Calculated properties

WMoO<sub>6</sub> (space group P4mm), P = 1.5 GPa by PBE0@PBE → calculated E<sub>g</sub>^dir 2.423 eV
Nb3MoSe8 (space group Pmm2), -1.5% biaxial strain in the (010) plane by PBE (remark: doubtful: the k-mesh, or the interpolation on it, may be too coarse) → density of states within about 0.4 eV of the Fermi energy 0.628 states/eV per atom
Hf2GeTiO8 (space group Pm) by PBEsol → average distance from the Ge site to its 7 nearest neighbors 2.121 Å
cubic Ba<sub>2</sub>BiTaO<sub>6</sub> (space group Fm-3m), -1.5% strain applied along the [001] axis by PET-MAD-S 1.6+D3(BJ) (machine-learned potential) → minimum optical phonon frequency ω<sub>min</sub> at the Γ point (imaginary modes negative) -151.4 1/cm
TaVAs₂Br₂, two-dimensional crystal, strained +0.5% along both in-plane axes by PBEsol → density of states within about 0.2 eV of the Fermi energy 0.703 states/eV per atom, spin polarization near the Fermi level -35.06 %, largest single-site spin moment (m<sub>max</sub>) 0.723 Bohr magnetons, strain energy 0.428 meV/atom, average in-plane stress σ<sub>2D</sub> (+ tensile, − compressive) 0.500 N/m
Pb<sub>2</sub>ScTaO<sub>6</sub> (space group P4/mmm), P = 2 GPa by r2SCAN → calculated electronic band gap 2.42 eV
PbMnTe2 (space group C2/m) by MACE-MPA-0 (machine-learned potential) → bulk modulus B<sub>0</sub> 45 GPa
FeCoNi<sub>2</sub> (space group F-43m) by rSCAN → density of states within about 0.2 eV of the Fermi energy 0.968 states/eV per atom, mean carrier speed at the Fermi energy 2.790 10⁵ m/s, spin polarization near the Fermi level -73.06 %, largest single-site spin moment (m<sub>max</sub>) 2.931 Bohr magnetons
Ag<sub>2</sub>NiVF<sub>7</sub> (space group Imma) by r2SCAN → largest single-site spin moment (m<sub>max</sub>) 1.840 Bohr magnetons
HgMnSSe (space group Cm), biaxially strained by +1.5% in the (001) plane by LDA → calculated electronic band gap 0.00 eV
NiIn<sub>2</sub> (space group P-3m1) by PBE → atomic volume 20.1 Å³ per atom
Dy<sub>3</sub>Co<sub>11</sub>C<sub>4</sub> (space group P6/mmm) by PBE → length of lattice vector a 5.013 Å, cell parameter along the c axis 9.506 Å
Li2RhInO4 (space group P-3m1) by PBEsol → ΔH<sub>f</sub> -1.40 eV/atom
SiGe (space group P3m1) by PBEsol → ΔH<sub>f</sub> 0.03 eV/atom
ScLuO<sub>3</sub> (space group P3m1), biaxially strained by +2.4% in the (0001) plane by MS2 → calculated electronic band gap 3.88 eV
L12 PtAu<sub>3</sub>, +0.5% strain applied along the [111] axis by r2SCAN → length of lattice vector a 4.079 Å, volumetric mass density 19.24 g/cm^3, average distance from each atom to its closest neighbor 2.877 Å, minimum first-shell coordination distance d<sub>min</sub> of Pt 2.877 Å, d<sub>max</sub> from Pt to its first coordination shell 2.891 Å, average transverse strain -0.201 %
SrCaSn<sub>2</sub>O<sub>6</sub> (space group P4/mmm) by MACE-MPA-0 (machine-learned potential) → atomic volume 13.7 Å³ per atom
K<sub>2</sub>HF (space group P4/mmm) by PBEsol → atomic volume 19.9 Å³ per atom
HfVO<sub>4</sub> (space group P2<sub>1</sub>) by r2SCAN (remark: doubtful: it includes the strain energy of another functional's geometry) → ΔH<sub>f</sub> -3.16 eV/atom
Sn3V2O8, sheet by PBE → conduction band minimum below the vacuum level 3.49 eV
GaAl5P6 (space group Cm) by PBEsol (remark: doubtful) → conduction-band effective mass 0.33 m0
Pd<sub>2</sub>Si (space group Pnnm) by PBEsol → atomic volume 14.5 Å³ per atom; vs experiment: Pd2Si (P-62m): volume = 13.94 Å³/atom (diffraction)
ZnSiN<sub>2</sub> (space group P-6m2), P = 8 GPa by PBE → density of states within about 0.2 eV of the Fermi energy 0.358 states/eV per atom, mean carrier speed at the Fermi energy 3.746 10⁵ m/s
Cu6SeS5 (space group Cm) by LDA (remark: doubtful: it includes the strain energy of another functional's geometry) → ΔH<sub>f</sub> -0.27 eV/atom